DFT results

HSE06 predicts that cubic Al6Cd4O12Te [I-43m] has a computed Eg^dir of 3.89 eV. HSE06 gives mullite-type Fe4Bi2O9 a computed Eg^dir of 3.59 eV. In experiments on Fe4Bi2O9 (Pbam), the smallest direct gap is 2.8 eV (film, optical). HSE06 predicts that FeVMoO7 [P-1] has a computed Eg^dir of 3.79 eV, a mass per unit volume of 3.63 g/cm3 and a ΔE vs. competing phases of -9 meV per atom. HSE06 gives Dy3Sb5O12 [I-43m] (remark: 4f levels left out) a computed Eg^dir of 4.26 eV. HSE06 gives orthorhombic CdBa2As2 [Cmc21] a computed Eg^dir of 1.07 eV. HSE06 gives tetragonal AlZn2AgSe4 [I-42m] a computed Eg^dir of 2.21 eV and a computed Eg^SOC of 2.13 eV. HSE06 predicts that triclinic disilver dimolybdate has a computed Eg^dir of 2.49 eV and a computed Eg^SOC of 2.37 eV. In experiments on it, the smallest direct gap is 2.71 eV (diffuse reflectance) and the band gap is 2.63 eV (diffuse reflectance). HSE06 gives MgSi23 [Pm-3n] a computed Eg^dir of 0.14 eV.